TiWTa2Ge4Si4 in C222 by r2SCAN+rVV10 (remark: doubtful: it includes the strain energy of another functional's geometry) -> energy of mixing from TiTaGe2Si2 and WTaGe2Si2 in the F222 structure -0.597 meV/atom
body-centered cubic Mo by EAM (force field) -> volume 15.6 Å³ per atom [measured: volume 15.58 Å³/atom (diffraction)]
C15 Bi$_{2}$K by GGA-PBEsol (remark: doubtful: the k-mesh, or the interpolation on it, may be too coarse) -> density of states within about 0.4 eV of the Fermi level 0.291 states/eV per atom
(11-20) ordered In$_{0.5}$Al$_{0.5}$Sb surface in No. 160, 8.9 Å thick layer by LDA -> ionization potential 4.94 eV
Mo$_{2}$WS$_{6}$ in No. 8 by GGA-PBE -> theoretical band gap 0.83 eV
Al$_{3}$Ru$_{2}$ in No. 139, Cd substituting for Al (next to 9 Al and 5 Ru), 1 out of 27 by optB88-vdW (remark: doubtful: it includes the strain energy of another functional's geometry) -> substitution energy 2.53 eV
ZnCdSSe in No. 156, neutral S self-interstitial, 36-site supercell, all Δμ = 0 relative to the elemental phases by GGA-PBE -> defect formation energy 1.01 eV
Fe$_{3}$Mn$_{3}$HfSi$_{5}$Ge in No. 1 by PET-OMat-S (machine-learned potential) (remark: not the ground state) -> energy of formation -0.45 eV per atom
Bi$_{2}$ZnSe$_{4}$ in No. 166 by PBE+D3(BJ) -> lattice constant a 4.044 Å, lattice constant c 37.52 Å, density 7.494 g/cm³, mean distance to the nearest neighbour 2.780 Å, mean spacing of the layers 12.51 Å
ordered Mg$_{0.4}$Zn$_{0.6}$O in No. 160 by MACE-MPA-0 (machine-learned potential) -> energy of formation -2.04 eV per atom
ordered In$_{0.5}$Ga$_{0.5}$Sb in No. 156 by GGA-PBEsol -> energy of formation -0.07 eV per atom
GeSi$_{4}$C in No. 44 by GGA-PBEsol -> volume 16.7 Å³ per atom
SiCO4 in C2221, B substituting for C, 1 in 4 by LDA (remark: doubtful) -> net spin moment of the cell 0.000 μB, largest spin moment on one atom 0.000 μB
Ba2TeS5 in Cmm2 by GGA-PBEsol (remark: doubtful: the cell and its end members may not have kept one structure) -> energy of mixing from BaTe3 and BaS3 in the P-421m structure -15.16 meV/atom
(001) gamma-CuTi surface, 11.7 Å thick layer by LDA -> work function 3.55 eV
(0001) corundum-type In$_{2}$O$_{3}$ surface in No. 167, 9.8 Å thick layer by PBE+D3(BJ) (remark: doubtful: it includes the strain energy of another functional's geometry) -> surface energy 1.35 J/m²
Hf2CN in Pmmn, (010) surface, 9.1 Å film by LDA -> density of states within about 0.2 eV of the Fermi level 0.147 states/eV per atom
SiSn in P3m1, Al substituting for Si (site 2 of 3), 16.7% Al by r²SCAN -> lattice constant a 4.252 Å, lattice constant c 10.57 Å, mean distance from the doped site to its 4 nearest neighbours 2.681 Å, change in volume per atom 1.609 %
(110) CdSiBi$_{2}$ surface in No. 122, 11.5 Å thick layer by GGA-PBE -> ionization potential 4.13 eV
Au$_{3}$CoTh$_{2}$ in No. 187 by r²SCAN -> density 13.90 g/cm³, mean distance to the nearest neighbour 2.861 Å, lattice constant a 4.650 Å, lattice constant c 7.104 Å, mean distance from Au to its 3 nearest neighbours 2.685 Å, mean distance from Co to its 3 nearest neighbours 2.685 Å
(001) NaCl-type ScP surface, 15.9 Å thick layer by r²SCAN -> work function 4.51 eV
(010) SnO$_{2}$ surface in No. 61, 4.8 Å thick layer by MACE-MPA-0 (machine-learned potential) -> surface energy 0.97 J/m²
Al$_{2}$GaP$_{3}$ in No. 119 by PET-MAD-S 1.6+D3(BJ) (machine-learned potential) -> volume 20.1 Å³ per atom
SnBi$_{2}$PbO$_{6}$ in No. 146 by LDA -> lattice constant a 5.969 Å
graphite (C) in No. 194 by HSE -> theoretical gap between filled and empty levels 0.000 eV
RuCu3Al8 in C222, Li substituting for Cu (site 2 of 3), 1 in 9 by LDA -> density of states within about 0.4 eV of the Fermi level 0.394 states/eV per atom
AlCsO$_{2}$ in No. 227, neutral Al self-interstitial, 32-atom simulation cell by PBE0@PBE -> theoretical widest gap near the Fermi level 2.403 eV, theoretical gap between filled and empty levels 2.127 eV, net spin moment of the cell 1 μB, largest spin moment on one atom 0.133 μB
NbLaBa$_{2}$O$_{6}$ in No. 12 by r²SCAN -> theoretical widest gap near the Fermi level 3.647 eV, theoretical gap between filled and empty levels 3.647 eV
NbLi$_{5}$O$_{5}$ in No. 12, Pb substituting for Li (site 2 of 3), 1 out of 15 by MACE-MPA-0+D3(BJ) (machine-learned potential) -> substitution energy 3.51 eV
Si$_{6}$C$_{3}$Sn$_{2}$Ge in No. 8 by GGA-PBE -> density 4.047 g/cm³, mean distance to the nearest neighbour 2.082 Å, lattice constant a 6.347 Å, lattice constant b 11.00 Å, lattice constant c 6.409 Å, β of the conventional cell 109.3 °
YLaO$_{3}$ in No. 12 by vdW-DF-C09 (remark: doubtful: it includes the strain energy of another functional's geometry) -> energy of formation -3.76 eV per atom
Co$_{7}$Ti$_{4}$Ge$_{6}$ in No. 229, neutral Co-on-Ti antisite defect, 34-site supercell, all Δμ = 0 relative to the elemental phases by GGA-PBE -> defect formation energy 2.19 eV